Calculated properties

formula  symmetry  case  functional  remark  result  expt.
gas-phase electron-impact dissociative ionization e + AsO2Br → AsO2⁺ + Br + 2e  -  -  B2GP-PLYP-D3(BJ)//ωB97X-D3(BJ)  not checked against measurements  reaction threshold energy from thermochemistry at 0 K 12.81 eV  -
cobalt-doped tetragonal HfO2 (space group P42/nmc) with Co on 6.25% of its cation sites and compensating vacancies on 3.12% of its O sites  -  fully relaxed, single Hf30Co2O62 SQS  r2SCAN+rVV10  the tetragonal cell is distorted, and is tetragonal only on average  average Z*_Born(Co) 2.32 e; average Z*_Born(Hf) 5.18 e; average Z*_Born(O) -2.58 e  -
dissociative electron ionisation of isolated Mo(CO)5(OH2) (products: Mo(CO)4(OH2), CO⁺, 2 e⁻)  -  -  PBE0-D3(BJ)//ωB97X-D3(BJ)  not checked against measurements  reaction threshold energy from thermochemistry at 0 K 15.51 eV  -
gas-phase reaction B(vinyl)3 → BH(vinyl)2 + C2H2  -  -  ωB97M-V//PBE0-D3(BJ)  not checked against measurements  reaction enthalpy at 298 K 188.6 kJ mol⁻¹; reaction Gibbs energy, Δ_rG, at T = 298 K and p = 1 bar 145 kJ mol⁻¹; reaction Gibbs energy, Δ_rG, at T = 500 K and p = 1 bar 112 kJ mol⁻¹; reaction Gibbs energy, Δ_rG, at T = 700 K and p = 1 bar 80 kJ mol⁻¹  -
rhombohedral AlBiO3  -  -  HSE06 on r2SCAN+rVV10 geometries  -  calculated E_g 4.03 eV  -
iridium monosilicide (IrSi)  Pnma  (101) face, outer planes as cut: Ir2/Si/Si/Si at depths of 0.0/0.2/0.7/1.7 Å, axes: 5.6 × 3.3 × 6.3 Å  RPBE//rev-vdW-DF2  not checked against measurements  work function φ 4.53 eV  IrSi (Pnma): work function 5.08 eV (photoemission in UHV)
wurtzite GaN  P63mc  Li on Ga's site next to interstitial Li, charge -1, Cs symmetry, local vibrational mode: the 7th highest of 9 found about its light atoms, mostly of atoms other than the defect's Li and Li, in a phonon gap  r2SCAN  further local modes may be missing  fractional contribution to the kinetic energy of the mode from one nitrogen atom located 1.85 Å from the defect lithium 0.04  -
(101)-oriented alpha-cristobalite SiO2 with 4.9 Q3 Si-OH surface sites per nm²  -  band of the Mo-Cl stretch of Cl bonded to Mo (one mode per cell) at the reacting site after the step O-MoCl4* + H2O + H2O → O-MoCl3(OH)* + HCl + H2O (earlier: MoCl5 binds at O-H and loses Cl as HCl), 1.6 nm² per periodic cell  rev-vdW-DF2  the product may have lower forms  bond length averaged over the stretching bonds 2.265 Å  -